According to DFT (PBE), LiCuO2 (C2/m) (at 10 GPa) has a calculated Eg (direct) of 0.781 eV.
At the DFT (PBEsol) level, NiZnS₂ (C2/m) shows a calculated density of 4.972 g/cm^3, a mean NN distance of 2.222 Å, an a-axis lattice constant of 6.744 Å, a lattice constant b of 3.293 Å, a lattice constant c of 6.516 Å and an interaxial angle β in the conventional cell of 119.7 °.
At the DFT (PBEsol) level, scandium phosphide (ScP) (P6₃/mmc) shows a ΔEf of -1.50 eV per atom. In the lab, ScP (Fm-3m) shows a formation enthalpy of -343 kJ/mol (298 K, Knudsen effusion at 1767-2209 K).
At the DFT-LDA level, SrPbCl₄ (R3̄m) (remark: without LO-TO splitting) shows a highest Γ-point phonon frequency of 194 cm-1.
At the revTPSS level, SnGeSi₂Te₈ (P3) (remark: doubtful: it includes the strain energy of another functional's geometry) shows a ΔEf of 0.21 eV per atom.
According to DFT-LDA, Pt₂Ru₃ (I4/mmm) (fixed Pt₂Ni₃ cell) has a near-Fermi-level density of states (DOS, window half-width ≈ 0.2 eV) of 1.035 states/eV per atom.
At the PET-OMat-S (machine-learned potential) level, TaNbP₈ (P4/mmm) shows an average volume per atom of 17.0 Å³/atom.
According to DFT (PBEsol), rhombohedral barium titanate ((0001)-plane biaxial strain: +4.5%, cell clamped out of plane) has a mean NN distance of 2.047 Å, a shortest O nearest-neighbour distance of 1.860 Å and a longest O bond length in the first coordination shell of 1.860 Å.
According to DFT (PBEsol), Ti₄C₃N (Pm3̄m) (fixed Zr₄C₃N cell) has a mean NN distance of 2.320 Å and a mean distance between the titanium site and the 6 closest atoms of 2.320 Å.
At the DFT (PBEsol) level, Zn4S3O (P3m1) (-1% biaxial strain in the (0001) plane) shows an a-axis lattice constant of 3.624 Å, a lattice constant c of 11.98 Å, a calculated density of 4.556 g/cm^3, a mean NN distance of 2.175 Å, a shortest Zn nearest-neighbour distance of 1.954 Å and a longest Zn bond length in the first coordination shell of 2.306 Å.
At the TPSS level, RhCo (R3̄m) (+2% axial strain in the [11̄00] direction) shows a near-Fermi-level density of states (DOS, window half-width ≈ 0.2 eV) of 1.406 states/eV per atom, an average electron speed at the Fermi level of 3.687 10⁵ m/s, a spin polarization P close to the Fermi level of -29.72 % and a maximum site-projected spin moment of 1.844 μB.
At the rigid-ion Morse (force field) level, strontium zirconate (SrZrO₃) (Pm3̄m) (pressurized to 20 GPa) shows a lowest zone-center optical phonon frequency (negative if imaginary) of 125.0 cm-1.
According to DFT (PBE), monoclinic Cr₃Se₄ (+0.8% axial strain in the [010] direction) has an a-axis lattice constant of 13.30 Å, a lattice constant b of 3.703 Å, a lattice constant c of 6.418 Å, a calculated density of 5.577 g/cm^3, a mean NN distance of 2.549 Å and a shortest Se nearest-neighbour distance of 2.509 Å. Measurements on Cr3Se4 (C2/m) find b = 3.607 Å (diffraction, on the paper's own axes). Measurements on unstrained Cr3Se4 (monoclinic, NiAs-related, C2/m) find a density of 5.818 g/cm³ (X-ray density, X-ray diffraction).
According to DFT (PBE), Pd₃HgCd₃Sn (Pm) ((100) in-plane biaxial strain of -2%) has an average volume per atom of 18.9 Å³/atom.
According to DFT (PBE), Tb₄Fe₇Sn₆ (Im3̄m) has an average volume per atom of 19.3 Å³/atom.
At the DFT (r2SCAN) level, manganese selenide (MnSe) (P6₃/mmc) (remark: not the ground state; doubtful: it includes the strain energy of another functional's geometry) shows a ΔEf of -0.70 eV per atom. In experiments on MnSe (Fm-3m), the formation enthalpy is -154.9 kJ/mol, or -0.8027 eV/atom.